Benchmark for GdMnO3 (Pnma)

Band gap. Measurements give 1.2 eV (UV-visible absorption). Calculations give 1.80 eV with HSE06, 3.12 eV with r2SCAN0, 0.00 eV with PBEsol, 0.00 eV with LDA, 0.00 eV with vdW-DF-cx, 0.18 eV with BEEF-vdW, 2.95 eV with PBE0, 0.17 eV with r2SCAN, 0.10 eV with PBE, 0.12 eV with r2SCAN+D4, 0.00 eV with PBE+D3, 0.39 eV with r2SCAN+U+rVV10, 0.96 eV with BLYP and 0.25 eV with revPBE.

Curie-Weiss temperature. Experiment gives -34.4 K (orthorhombic perovskite, polycrystal, Curie-Weiss fit of susceptibility). Calculations give 1.8 K with r2SCAN+U.

Volume. Measurements give 11.59 Å³/atom (diffraction). Calculations give 11.2 Å³/atom with AM05, 11.44 Å³/atom with revPBE+D3, 10.51 Å³/atom with LDA, 12.11 Å³/atom with BEEF-vdW, 11.5 Å³/atom with r2SCAN+D4, 11.63 Å³/atom with PBE0, 12.28 Å³/atom with RPBE, 12.55 Å³/atom with vdW-DF2, 11.81 Å³/atom with PBE, 11.49 Å³/atom with r2SCAN0, 12.06 Å³/atom with PBE+U, 11.16 Å³/atom with PBEsol, 11.58 Å³/atom with r2SCAN and 11.62 Å³/atom with HSE06.

Bulk modulus. Experiment gives 170 GPa (orthorhombic perovskite, powder, synchrotron XRD equation of state), 190 GPa (orthorhombic distorted perovskite, powder, 298 K, Birch-Murnaghan fit, synchrotron high-pressure XRD) and 175 GPa (orthorhombic perovskite, 300 K, synchrotron powder XRD in DAC). Calculations give 172 GPa with r2SCAN+U+rVV10, 165 GPa with r2SCAN+U and 164 GPa with r2SCAN.

Debye temperature. In the lab it is 474 K (orthorhombic, 300 K). Calculations give 463 K with B3LYP, 440 K with r2SCAN+D3, 418 K with PBE+D3, 478 K with HSE06, 432 K with r2SCAN+rVV10, 491 K with HSEsol, 455 K with r2SCAN+D4, 481 K with r2SCANh, 422 K with revPBE+D3, 479 K with PBE0, 457 K with r2SCAN, 431 K with PBE, 455 K with LDA and 431 K with PBEsol.